Simulation summary

DFT-r2SCAN run on monoclinic IrRu3Si4 (space group Pm, No. 6) finished: density of states N(E) averaged over approximately EF ± 0.2 eV = 0.462 states/eV per atom
DFT-PBEsol run on monoclinic SnGe3Si2N8 (space group Pm, No. 6), +1.6% uniaxial strain along [010], other dimensions held finished: uniaxial stress (+ tensile, − compressive) = 6.175 GPa
optB86b-vdW run on hexagonal tantalum mononitride (space group P63/mmc, No. 194) finished: atomic volume = 10.8 Å^3/atom [experimental value: volume 9.89 Å³/atom (diffraction)]
DFT (LDA) run on ZrSSe, sheet (remark: doubtful: the result may have an error that comes from the set-up or the analysis) finished: CBM effective mass = 0.39 m_0
GFN1-xTB (tight binding) run on W2SSe3 (space group P2/m), +1% biaxial strain in the (001) plane finished: atomic volume = 18.7 Å^3/atom
DFT-r2SCAN run on monoclinic KNa7Co2O6 (space group C2/m, No. 12) finished: magnetization M = 0.00 Bohr magnetons per atom
DFT (LDA) run on tetragonal BaSrHf2O6 (space group P4/mmm, No. 123) finished: computed energy band gap = 3.52 eV
WC run on cubic TiCoBi (space group F-43m, No. 216) (remark: without LO-TO splitting) finished: maximum zone-center phonon frequency (no LO-TO splitting) = 229 cm⁻¹
SevenNet-l3i5 (machine-learned potential) run on cubic ordered Al0.75In0.25P (space group P-43m, No. 215), +1% biaxial strain in the (001) plane, other dimensions held finished: lowest optical-branch frequency at the BZ center (negative for an imaginary mode) = 103.6 cm⁻¹
rSCAN run on cubic MgCdGa4O8 (space group F-43m, No. 216) finished: CBM effective mass = 0.25 m_0
PET-MAD-S 1.6 (machine-learned potential) run on orthorhombic CdHgSTe (space group Pmm2, No. 25), +1% biaxial strain in the (001) plane finished: energy relative to the unstrained structure = 0.742 meV per atom, average in-plane normal stress (+ tensile, − compressive) = 0.378 GPa
DFT-PBE run on rhombohedral ordered Ta0.5Nb0.5P (space group R-3m, No. 166) finished: E_f = -0.53 eV atom⁻¹